First-principles data

- Ta2NbCoWMo4 in Cm: EV93 net moment 0.19 μB/atom
- Si3As4 in P-43m, substitutional Sn on the As site (Sn(As)), substituted fraction x = 1/16: r2SCAN meta-GGA substitution energy 1.11 eV
- Ti2Al in P-62m: DFT (PBEsol) volume 16.3 Å³/atom
- NbV4In in F-43m, neutral Nb vacancy, 24-atom cell: SCAN+rVV10 density of states within about 0.4 eV of the Fermi level 1.067 states/eV per atom
- AuCu5 in Cmmm, (100) surface, 5.5 Å film: HSE06 hybrid DFT (remark: doubtful: it includes the strain energy of another functional's geometry) surface energy 1.33 J/m2
- ringwoodite (Mg2SiO4), substitutional Co on the Si site (Co(Si)), substituted fraction x = 1/8: HSE06 hybrid DFT computed widest gap near the Fermi level 3.139 eV, computed gap between filled and empty levels 2.907 eV, net spin moment of the cell 5 μB, largest spin moment on one atom 3.252 μB; vs experimental value: undoped Mg2SiO4 (forsterite, Pnma): band gap 8.7 eV (300 K, normal-incidence specular reflectance)
- CaZnAsCl, ultrathin sheet: HSE06 hybrid DFT computed widest gap near the Fermi level 1.804 eV, computed gap between filled and empty levels 1.804 eV
- Y2GeCl2, ultrathin sheet: r2SCAN meta-GGA lattice constant a 4.077 Å, height between the outermost atoms 6.351 Å
- Ba2SrSeO6 (110) surface in Fm-3m, 8.8 Å slab: DFT (PBEsol) surface energy 1.15 J/m2
- WO3 in Pm-3m: r2SCAN meta-GGA volume 13.8 Å³/atom; vs experimental value: WO3 (P21/c): volume 13.22 Å³/atom (diffraction)
- Mo2V2S5Se3 in Pm, neutral vanadium vacancy (Vac(V)) (next to 1 S and 5 Se), 24-atom supercell, referenced to the pure elements: rVV10 (remark: doubtful: the cell, or its vacuum, may be too small for this result) defect formation energy 3.73 eV
- In3SeF7, substitutional O on the F site (O(F)) (site 1 of 3) in a sheet, substituted fraction x = 1/21: DFT (PBEsol) substitution energy 2.95 eV